Simulation summary

Calculations on Ga4PtIr3 (space group P4/mmm) with r2SCAN meta-GGA yield an a of 2.902 Å and a unit-cell edge length c of 13.43 Å.
Calculations on the Bi_{S}^0 defect (site 2 of 3) in a sheet of Bi5SbS3Te6 (relative to the pure elements, supercell of 30 atoms) with r2SCAN+D3(BJ)-ATM (remark: doubtful: it includes the strain energy of another functional's geometry) yield a formation energy E_f of 1.37 eV.
With DFT-LDA, we obtain for Al2Co3Mo(101) surface (space group P4/mmm) (film thickness 5.2 Å) a work function of 4.38 eV.
With DFT (PBEsol), we obtain for the Mg_{In} defect in InCa5 (space group P4/mmm) (substituted fraction x = 1/4) a substitutional energy of 0.81 eV.
Calculations on the Ti_{Zr}^0 defect in ordered Zr0.2Ti0.8Fe (space group P4/mmm) (40 atoms/cell) with r2SCAN meta-GGA (remark: doubtful: the result may have an error that comes from the set-up or the analysis) yield an average outward movement of the atoms coordinating the defect site of -0.038 Å.
With MS0, we obtain for the Cr_{Al} defect in chalcopyrite copper aluminum ditelluride (substituted fraction x = 1/8) a net μ_spin per cell of 3 μ_B and a largest single-site spin moment (m_max) of 3.568 μ_B.
With LDA (VWN), we obtain for rock-salt scandium monosulfide an electronic density of states near the Fermi level (within about 0.4 eV) of 0.566 states/eV per atom.
With SCAN+rVV10, we obtain for BiRhS (space group P213) (remark: doubtful: it includes the strain energy of another functional's geometry) a formation energy per atom of -0.51 eV per atom.
With HISS, we obtain for a (001)-cut slab of Zn3Cu2Au4 (film thickness ~12 Å, plane indexed on the ordered lattice, Ag replacing the outermost Au atoms) a work function of 4.08 eV.
With HISS+SOC, we obtain for the (010) surface of GaAl4As2Sb3 (space group Cm) (8.4 Å film) a calculated energy gap of 1.61 eV.
With r2SCAN meta-GGA, we obtain for Au2Mg4Ca(001) surface (space group P42/mnm) (film thickness 6.7 Å) a surface energy of 0.95 J/m^2.
With r2SCAN meta-GGA, we obtain for GaCa2Si(010) surface (space group Amm2) (film thickness 4.4 Å) an electronic density of states near the Fermi level (within about 0.2 eV) of 0.693 states/eV per atom.
With HISS, we obtain for FeHf4(100) surface (space group I4/m) (film thickness 11.5 Å) a calculated energy gap of 0.00 eV.
Calculations on the Vac_{Ir}^0 defect in Pd3IrSc2Si4 (space group P-4m2) (relative to the pure elements, supercell of 40 atoms) with HSE06 hybrid DFT (remark: doubtful: it includes the strain energy of another functional's geometry) yield a formation energy E_f of 2.94 eV.
With DFT (PBEsol), we obtain for Zr8C3N2 (space group C2/m) an electronic density of states near the Fermi level (within about 0.4 eV) of 0.402 states/eV per atom, an isotropic shear modulus μ (Hill approximation) of 101.0 GPa, a modulus of elasticity (Hill average) of 251.6 GPa, a Poisson's ratio (Hill) of 0.246, a longitudinal sound speed in the polycrystalline material of 6.713 km/s and a speed of sound (shear waves, polycrystal) of 3.895 km/s.
Calculations on the F_{i}^0 defect in ZnCd2S2Se (space group P3m1) (relative to the pure elements, supercell of 24 atoms) with SevenNet-l3i5 (machine-learned potential) yield a formation energy E_f of -2.21 eV.
Calculations on Mg substituting for Zn (6-fold site) in ScZn2 (space group P63/mmc) (1 in 24) with DFT (PBEsol) yield a substitutional energy of 0.73 eV.
Calculations on Ni5Fe4Mn (space group P4/m) with DFT (PBEsol) yield a formation energy per atom of -0.02 eV per atom.
Calculations on the C_{i}^0 defect in Al3GaW3Ge2 (space group C2) (27 atoms/cell) with r2SCAN meta-GGA yield an electronic density of states near the Fermi level (within about 0.4 eV) of 0.362 states/eV per atom.
Calculations on Ga2CaSiN4 (space group I-42m) with DFT-LDA yield a directionally averaged hole effective mass (harmonic mean) of 1.046 m0.
Calculations on an ultrathin sheet of GaAuBrI3 (space group P1) (1-layer) with rev-vdW-DF2 (remark: doubtful) yield a CBM effective mass of 1.40 m0.
Calculations on the Vac_{H}^0 defect (site 1 of 3) in cesium octahydrotriborate (space group Cmcm) (72 atoms/cell) with HSE06 hybrid DFT yield a calculated widest gap in the density of states around EF of 2.474 eV, a calculated gap between the highest occupied and lowest unoccupied levels of 1.918 eV, a net μ_spin per cell of 1 μ_B and a largest single-site spin moment (m_max) of 0.060 μ_B.
With r2SCAN meta-GGA, we obtain for Mg2HgZnTe4 (space group Pm) an a of 7.836 Å, a cell length b of 4.524 Å and a unit-cell edge length c of 7.853 Å.
With r2SCAN meta-GGA, we obtain for GaIn2AsSb2 (space group I-4m2) a formation energy per atom of -0.27 eV per atom.
With HSE06 hybrid DFT, we obtain for a (101)-cut slab of Ga2Ni2Sr (film thickness ~12 Å, plane indexed on the ordered lattice, Al replacing the outermost Ga atoms) a work function of 4.08 eV.
Calculations on CoZr3Ge2(001) surface (space group Pnma) (film thickness 15.6 Å) with HSE06 hybrid DFT yield an electronic density of states near the Fermi level (within about 0.2 eV) of 0.539 states/eV per atom.
Calculations on the Nb_{V} defect in palmierite-type strontium orthovanadate (substituted fraction x = 1/4) with r2SCAN meta-GGA yield a calculated widest gap in the density of states around EF of 4.119 eV and a calculated gap between the highest occupied and lowest unoccupied levels of 4.119 eV. In experiments on undoped Sr3V2O8 (R-3m), the band gap is 3.45 eV (powder, 295 K, UV-visible diffuse reflectance).
Calculations on the Va_{B}^0 defect (7-fold site) in VB3 (space group C2/m) (24 atoms/cell) with r2SCAN meta-GGA yield an electronic density of states near the Fermi level (within about 0.4 eV) of 0.272 states/eV per atom.
Calculations on NiAgS2(11-20) surface (space group P63/mmc) (film thickness 6.6 Å) with HSE06 hybrid DFT (remark: doubtful: it includes the strain energy of another functional's geometry) yield a surface energy of 0.35 J/m^2.
With N12, we obtain for the Rh_{Sr} defect in tausonite (strontium titanate) (substituted fraction x = 1/8) (remark: doubtful: it includes the strain energy of another functional's geometry) a substitutional energy of 9.36 eV.
With DFT-LDA, we obtain for NiCo2Ru3 (space group P3m1) a net magnetic moment μ of 0.57 μ_B/atom.
With TM, we obtain for Co5Al (space group P-62m) an electronic density of states near the Fermi level (within about 0.2 eV) of 1.117 states/eV per atom, a spin polarization P close to the Fermi level of -62.04 % and a largest single-site spin moment (m_max) of 1.522 μ_B.